First-principles data

1. F$_6$NiPd$_2$ (space group P4$_2$/mnm, tetragonal): r2SCAN+U largest atom-resolved magnetic moment 1.72 Bohr magnetons, volume magnetization μ$_{0M}$ 0.00 T, E(lowest non-FM order) − E(FM) -61 meV per magnetic atom
2. Al$_2$MnTe$_4$ (space group I-4, tetragonal): r2SCAN largest atom-resolved magnetic moment 4.41 Bohr magnetons, volume magnetization μ$_{0M}$ 0.00 T, E(lowest non-FM order) − E(FM) -2 meV per magnetic atom
3. IK$_4$MnO$_4$ (space group P3m1, trigonal): r2SCAN largest atom-resolved magnetic moment 1.44 Bohr magnetons, volume magnetization μ$_{0M}$ 0.00 T, E(lowest non-FM order) − E(FM) -1 meV per magnetic atom
4. Cd$_2$F$_{12}$Ni$_3$ (space group R-3, rhombohedral): r2SCAN+U (remark: the magnetic order is undecided) largest atom-resolved magnetic moment 1.75 Bohr magnetons, volume magnetization μ$_{0M}$ 0.22 T, E(lowest non-FM order) − E(FM) 0.0 meV per magnetic atom
5. BrCrTe (space group P3m1, trigonal): r2SCAN+rVV10 (remark: the magnetic order is undecided) largest atom-resolved magnetic moment 3.16 Bohr magnetons, volume magnetization μ$_{0M}$ 0.44 T, E(lowest non-FM order) − E(FM) 1 meV per magnetic atom
6. Br$_3$Gd$_8$O$_8$ (space group C2/m, monoclinic): r2SCAN+rVV10 largest atom-resolved magnetic moment 6.91 Bohr magnetons, volume magnetization μ$_{0M}$ 0.00 T, E(lowest non-FM order) − E(FM) -8 meV per magnetic atom
7. As$_4$Fe$_3$Ni (space group Pmc2$_1$, orthorhombic): r2SCAN largest atom-resolved magnetic moment 2.24 Bohr magnetons, E(lowest non-FM order) − E(FM) -99 meV per magnetic atom
8. AsEuGd (space group I4/mmm, tetragonal): r2SCAN largest atom-resolved magnetic moment 7.54 Bohr magnetons, volume magnetization μ$_{0M}$ 2.16 T, magnitude of the spin polarisation P at the Fermi energy 67 %, E(lowest non-FM order) − E(FM) 42.6 meV per magnetic atom
9. Mn2Ni4Al2H (space group P4mm): r2SCAN largest atom-resolved magnetic moment 3.64 Bohr magnetons, volume magnetization μ$_{0M}$ 1.07 T, magnitude of the spin polarisation P at the Fermi energy 35 %, E(lowest non-FM order) − E(FM) 57.7 meV per magnetic atom
10. La$_3$MnSi$_6$ (space group Cmcm, orthorhombic): r2SCAN largest atom-resolved magnetic moment 3.56 Bohr magnetons, volume magnetization μ$_{0M}$ 0.00 T, magnitude of the spin polarisation P at the Fermi energy 0.0 %, E(lowest non-FM order) − E(FM) -65 meV per magnetic atom
11. Cu$_3$LaMn$_4$O$_{12}$ (space group P-1, triclinic): r2SCAN largest atom-resolved magnetic moment 3.28 Bohr magnetons, volume magnetization μ$_{0M}$ 0.60 T, magnitude of the spin polarisation P at the Fermi energy 100 %, E(lowest non-FM order) − E(FM) -8 meV per magnetic atom
12. CsFeSSe (space group C2/m, monoclinic): r2SCAN+rVV10 largest atom-resolved magnetic moment 3.26 Bohr magnetons, volume magnetization μ$_{0M}$ 0.00 T
13. CrLi$_2$N$_2$ (space group P-3m1, trigonal): r2SCAN largest atom-resolved magnetic moment 2.03 Bohr magnetons, volume magnetization μ$_{0M}$ 0.56 T, magnitude of the spin polarisation P at the Fermi energy 100 %, E(lowest non-FM order) − E(FM) 15 meV per magnetic atom
14. Mn2FeIr4Ga (space group I4/mmm): r2SCAN largest atom-resolved magnetic moment 3.79 Bohr magnetons, volume magnetization μ$_{0M}$ 0.00 T, magnitude of the spin polarisation P at the Fermi energy 0.0 %, E(lowest non-FM order) − E(FM) -27 meV per magnetic atom
15. Br$_6$Cs$_2$Tc (space group Fm-3m, cubic): r2SCAN largest atom-resolved magnetic moment 2.23 Bohr magnetons, volume magnetization μ$_{0M}$ 0.00 T, E(lowest non-FM order) − E(FM) -6 meV per magnetic atom
16. CoF$_6$MgRb$_2$ (space group P4/mmm, tetragonal): r2SCAN+U largest atom-resolved magnetic moment 2.64 Bohr magnetons, volume magnetization μ$_{0M}$ 0.00 T, E(lowest non-FM order) − E(FM) -31 meV per magnetic atom
17. CuLi$_4$O$_6$Se (space group C2/m, monoclinic): r2SCAN largest atom-resolved magnetic moment 0.63 Bohr magnetons, volume magnetization μ$_{0M}$ 0.00 T, E(lowest non-FM order) − E(FM) -26 meV per magnetic atom
18. Ba$_2$FeO$_6$Ru (space group Fm-3m, cubic): r2SCAN largest atom-resolved magnetic moment 3.79 Bohr magnetons, volume magnetization μ$_{0M}$ 0.00 T, E(lowest non-FM order) − E(FM) -83 meV per magnetic atom
19. F$_6$NiTi (space group R-3, rhombohedral): r2SCAN+rVV10 largest atom-resolved magnetic moment 1.72 Bohr magnetons, volume magnetization μ$_{0M}$ 0.00 T, E(lowest non-FM order) − E(FM) -3 meV per magnetic atom
20. Cr$_2$F$_5$ (dichromium pentafluoride) (space group C2/c, monoclinic): r2SCAN+U+rVV10 largest atom-resolved magnetic moment 3.06 Bohr magnetons, volume magnetization μ$_{0M}$ 0.00 T, E(lowest non-FM order) − E(FM) -8 meV per magnetic atom; vs experiment: ordered moment 2.66 μB (for Cr, 2 K, neutron powder diffraction)
21. Cr$_3$S$_5$Tl (space group C2/m, monoclinic): r2SCAN largest atom-resolved magnetic moment 2.76 Bohr magnetons, volume magnetization μ$_{0M}$ 0.00 T, E(lowest non-FM order) − E(FM) -15 meV per magnetic atom
22. BeCrO2 (space group P42/mmc): r2SCAN+U largest atom-resolved magnetic moment 2.81 Bohr magnetons, volume magnetization μ$_{0M}$ 0.00 T, E(lowest non-FM order) − E(FM) -419 meV per magnetic atom
23. Fe$_2$O$_3$ (iron sesquioxide) (space group C2, monoclinic): r2SCAN largest atom-resolved magnetic moment 3.77 Bohr magnetons, volume magnetization μ$_{0M}$ 0.54 T, E(lowest non-FM order) − E(FM) -363 meV per magnetic atom; vs experiment: Fe2O3 (hematite, R-3c): ordered moment 4.9 μB (for Fe, bulk); Fe2O3 (γ (maghemite)): saturation magnetisation 0.547 T
24. FeIO$_3$Ra$_2$ (space group P4/nmm, tetragonal): r2SCAN+U largest atom-resolved magnetic moment 3.73 Bohr magnetons, volume magnetization μ$_{0M}$ 0.00 T, E(lowest non-FM order) − E(FM) -125 meV per magnetic atom